Simulation summary

Crystal & Symmetry & System & Functional & Remark & Result & measured \\
\hline
TiAu₂Al & P6₃/mmc & - & r2SCAN & - & density of states within about 0.2 eV of the Fermi level 0.637 states/eV per atom & - \\
ZrNb₂N₃ & P-6m2 & - & WC & - & volume 11.0 Å³ per atom & - \\
Ga₅N₂P₂As & Imm2 & - & MACE-MPA-0 (machine-learned potential) & - & bulk modulus 88 GPa & - \\
BeO & Pm-3n & - & r²SCANh & - & calculated band gap 6.69 eV & BeO (P63mc): band gap = 10.59 eV (ground-state structure, not zinc-blende) \\
SrCaAuCu & Amm2 & - & PBEsol & - & Poisson's ratio (Hill average) 0.299; longitudinal speed of sound in a polycrystal 3.282 km/s; transverse speed of sound in a polycrystal 1.758 km/s; elastic Debye temperature 197.9 K & - \\
ZrMo3Ge2 & I4mm & - & PET-MAD-S 1.6 (machine-learned potential) & doubtful: it relaxed to a cell whose proportions differ from the given one's by over 8%; without LO-TO splitting & highest zone-center phonon frequency 278 cm⁻¹ & - \\
HfZrAl & P63/mmc & - & r2SCAN & - & formation energy -0.35 eV per atom & - \\
GaAl₂BN₄ & I-4 & under biaxial strain of -2% in the (001) plane & SOGGA & - & calculated smallest direct gap 3.009 eV & - \\
CoNiAu₂Sn₈ & I4/mmm & - & LDA & - & density of states within about 0.4 eV of the Fermi level 0.504 states/eV per atom & - \\
LaAgCdAs₂ & P3m1 & - & PBEsol & without LO-TO splitting & highest zone-center phonon frequency 182 cm⁻¹ & - \\
SiB & R3m & with the lattice vectors of AlB & r²SCAN+SOC & - & density of states within about 0.2 eV of the Fermi level 0.245 states/eV per atom; mean Fermi velocity 13.19 10⁵ m/s & - \\
ZnSiN₂ & R3m & - & PBEsol & - & volume 10.4 Å³ per atom & - \\
L21 FeCo₂Ga & - & under biaxial strain of +0.8% in the (001) plane & mBEEF & - & density of states within about 0.2 eV of the Fermi level 0.361 states/eV per atom; mean Fermi velocity 4.998 10⁵ m/s; spin polarisation near the Fermi level 9.70 %; largest spin moment on one atom 2.871 μB; energy relative to the unstrained cell 1.480 meV/atom; mean in-plane stress, positive in tension 2.431 GPa & - \\
GaAl2N3 & P4/nmm & -2.4% biaxial strain in the (110) plane & LAK & - & calculated smallest direct gap 3.448 eV & GaAl2N3 (alloy, P63mc): band gap = 4.87 eV (film, optical transmittance and reflectance) \\
CsRb₂Au₃As₂ & R-3m & - & MS0 & - & calculated smallest direct gap 1.427 eV & - \\
MgHg₃Se₂Te₂ & Cmm2 & - & GAM & - & volume 34.9 Å³ per atom & - \\